Computed values

Crystal, Symmetry, System, Method, Remark, Atomic volume [Å3/atom], experiment
GeSb2O6, P-31m, -, MACE-MPA-0 (machine-learned potential), -, 14.0, -
cubic perovskite cesium lead tribromide, -, "ε_[110] = -1.5%, uniaxial", PET-MAD-S 1.6 (machine-learned potential), -, 41.7, unstrained CsPbBr3 (Pm-3m): volume 40.45 Å³/atom (diffraction)
bismuth iodide (BiI3), P-31m, -, LDA, -, 39.7, BiI3 (R-3): volume 42.23 Å³/atom (diffraction)
Ti5Te4, I4/m, 8 GPa, PBE, -, 19.7, Ti5Te4 (I4/m) at ambient pressure: volume 21.65 Å³/atom (diffraction)
MgHfSc2, Pmm2, 8 GPa, PBEsol, -, 20.1, -
CoNiSi2, Pmn2_1, under biaxial strain of -1% in the (100) plane, GFN1-xTB (tight binding), -, 12.7, -
Co2ZnSn, P4/mmm, ferromagnetic configuration, PBEsol, -, 13.0, -
TaTi2CN2, P3m1, -, MACE-MPA-0 (machine-learned potential), -, 10.5, -
rutile niobium(IV) oxide, P4_2/mnm, -, PBEsol, -, 11.6, NbO2 (I41/a): volume 11.71 Å³/atom (diffraction)
InTaO2, R-3m, -, PBE, doubtful: it relaxed to a cell whose proportions differ from the given one's by over 8%, 17.6, -
Pb3Sn3STe5, Pmmm, -, r2SCAN+rVV10, -, 31.7, -
rock-salt InSb, Fm-3m, +1% uniaxial strain along [111], PBEsol, -, 27.5, unstrained InSb (F-43m): volume 33.98 Å³/atom (diffraction)